We ran PBE on a neutral Se vacancy (next to 1 Ta and 2 W) in a sheet of TaWSe4 (36-atom cell) and found that its E<sub>vac</sub> − E<sub>F</sub> is 5.27 eV. We ran PBE on SrMgC<sub>2</sub>O<sub>6</sub> in Pmc2<sub>1</sub>, #26 and found that its transverse wave speed c<sub>T</sub> in a polycrystalline solid is 2.706 km s⁻¹ and its Θ<sub>D</sub> (elastic) is 398.4 K. We ran PBE on W<sub>2</sub>Re in Fmmm, #69 and found that its N(E) within ~0.2 eV of E<sub>F</sub> is 0.750 states/eV per atom and its mean carrier speed at the Fermi energy is 6.771 10⁵ m/s. When the (11-20) surface of VN in P63mc (5.9 Å film) is calculated with PBE (remark: doubtful: it includes the strain energy of another functional's geometry), the surface energy γ is 1.46 J m⁻². We ran PBEsol on a (100)-oriented surface of TiO<sub>2</sub>(B) in C2/m, #12 (5.9 Å film) (remark: doubtful: it includes the strain energy of another functional's geometry) and found that its surface energy γ is 0.49 J m⁻². When TiO2 (rutile, P42/mnm) is measured, the mean surface energy is 2.2 J/m² (surface enthalpy). When the (100) surface of BeCdSn2P4 in I-4 (8.5 Å film) is calculated with PBE+D3, the ionization energy is 4.68 eV. We ran rev-vdW-DF2 on Sb substituting for Te in Pb3SSeTe in P3m1 (1 in 4) (remark: doubtful) and found that its substitutional energy is 1.46 eV. We ran PBE on InBi in P4/nmm and found that its lattice parameter along the a axis is 4.961 Å, its lattice parameter c is 5.088 Å, its mass density is 8.588 g/cm³, its average nearest-neighbor distance is 3.158 Å and its minimum nearest-neighbour distance is 3.158 Å. Experimentally, it has a = 5 Å (tetragonal PbO (B10) type, X-ray diffraction). When In replacing Pb (In<sub>Pb</sub>) in PbCdTe<sub>2</sub> in R-3m, #166 (1 in 7) is calculated with r2SCAN (remark: doubtful: it includes the strain energy of another functional's geometry), the substitutional energy is 0.30 eV. When a sheet of V2CO2 in I-4m2 (2 layers) is calculated with PBE+D3(BJ), the energy of cleavage is 0.47 J m⁻². When a thortveitite-type In<sub>2</sub>Ge<sub>2</sub>O<sub>7</sub>(110) slab in C2/m, #12 (5.3 Å film) is calculated with HSE06@PBE (remark: doubtful: the step to a band edge, which was taken from another method's bands, may not hold here), the calculated VBM–CBM gap is 3.21 eV. Measurements on bulk In2Ge2O7 (C2/m) find a band gap of 4.43 eV. We ran HSE06@PBE on MgGaAlSe4 in I-4 and found that its calculated largest eigenvalue gap in the neighborhood of the Fermi level is 3.299 eV and its calculated gap between the highest occupied and lowest unoccupied levels is 3.299 eV. When a 3R-CuInO<sub>2</sub>(11-20) slab (8.3 Å film) is calculated with PBEsol, the electron affinity χ is 4.30 eV. We ran PBE+D3(BJ) on a 2D sheet of 3R-NbSe<sub>2</sub> (1 layer) and found that its E<sub>vac</sub> − E<sub>F</sub> is 5.51 eV. Measurements on NbSe2 (P63/mmc) find a work function of 5.9 eV. We ran PBEsol on the (0001) surface of beta-Si3N4 in P63/m (5.9 Å film) (remark: doubtful: it includes the strain energy of another functional's geometry) and found that its surface energy γ is 2.78 J m⁻². When Si3N4 (phase not stated) is measured, the mean surface energy is 1.8 J/m² (clean powder). When Ti<sub>2</sub>TaPd<sub>3</sub>SiGe<sub>2</sub> in Pm, #6 is calculated with SevenNet-0 (machine-learned potential), the compression modulus is 149 GPa.